1. BiMg2O4 (space group Fd-3m): r2SCAN maximum local magnetic moment 0.16 μB, volume magnetization μ_0M 0.00 T, abs(P(E_F)) 0.00 %, energy of the lowest non-ferromagnetic order relative to the ferromagnetic state -7 meV per magnetic atom
2. Y5BSe4 (space group I4/m): r²SCAN+rVV10 magnetization M 0.00 μ_B/atom
3. Cu3Nb2O8 (space group P-1): r2SCAN density ρ 5.59 g/cm3, decomposition energy ΔE_d (compound minus competing phases) 28 meV/atom, atomization energy per atom 5.52 eV/atom
4. LaBN2 (space group P-1): r2SCAN shear modulus 60 GPa, elastic modulus (E) 156 GPa
5. PrCoGe (space group P4/nmm): r2SCAN volume 20.5 Å³ per atom [measured: volume 19.67 Å³/atom (diffraction)]
6. BaGa2As2 (space group P2_1/c), neutral vacant gallium site (VGa): r²SCAN+rVV10 change in total cell magnetization due to one vacancy 0.00 μB
7. Cs2MgTe2 (space group Ibam): r²SCAN+rVV10 density ρ 4.10 g/cm3, decomposition energy ΔE_d (compound minus competing phases) -32 meV/atom, atomization energy per atom 2.97 eV/atom
8. (210)-oriented B20 PtAl surface: r2SCAN WF 4.58 eV
9. Zn2FeCr3O8 (space group R-3m): r2SCAN bulk modulus K 196 GPa
10. BaCa11(O2)6F12 (space group P1): r2SCAN bulk modulus K 89 GPa
11. AgZnGaTe3 (space group I-42d): r²SCAN+rVV10, averaged at 300 K direction-averaged hole mass 0.53 m₀
12. (101)-oriented LaOsGe3 surface (space group I4mm): PBEsol surface energy σ 1.36 J/m^2
13. cotunnite-type calcium fluoride: r2SCAN density ρ 3.52 g/cm3, decomposition energy ΔE_d (compound minus competing phases) 35 meV/atom, atomization energy per atom 5.49 eV/atom [measured: CaF2 (Fm-3m): cohesive energy 370.6 kcal/mol; CaF2 (fluorite, Fm-3m): density 3.2 g/cm³ (colorless)]
14. Hf2MoC3 (space group P-3m1): r2SCAN shear modulus 207 GPa, elastic modulus (E) 498 GPa
15. ordered CuGaTe0.5S1.5 (space group C2), neutral vacant sulfur site (VS), S-rich: r²SCAN+rVV10 formation energy E_f 2.68 eV
16. MgNb2O6 (magnesium niobate) (space group P2_1/c), (101) face, another cut: r2SCAN surface energy σ 0.92 J/m^2
17. Ba3PtO4 (space group I4/mmm): r²SCAN+rVV10 crystal elongation from the Wulff construction 1, degree of flatness of the equilibrium particle shape 1.257, percentage area of the main crystallographic form in the equilibrium habit 42 %, average surface energy of the equilibrium crystal shape 1.02 J/m^2, E_f of a 5 nm nanoparticle -2.206 eV/atom, Wulff shape sphericity Ψ 0.95
18. (10-11)-oriented Rh3Se8 surface (space group R-3): RPBE RPBE adsorption energy of H -0.25 eV, *CO adsorption energy ΔE from RPBE -1.12 eV, E_ads(H) − E_ads(CO) (RPBE) 0.87 eV
19. LiBaYTe3 (space group Cmcm): HSE06 theoretical energy gap 1.56 eV
20. Gd2Si2O7 (gadolinium pyrosilicate) (space group P2_1/c): BEEF-vdW E_form -3.19 eV/atom
21. (105)-oriented Nd5Ir2Pb surface (space group I4/mcm): r2SCAN surface energy σ 0.93 J/m^2
22. Ca3Pt8Hg (space group R3m): r²SCAN+rVV10 shear modulus 68 GPa, elastic modulus (E) 180 GPa
23. MgMo2O7 (magnesium dimolybdate) (space group P2_1/c): HSE06 theoretical E_g (direct) 5.11 eV, theoretical SOC-corrected band gap 5.11 eV
24. Na2PdF4 (space group P21/c): r²SCAN+rVV10 volume 13.1 Å³ per atom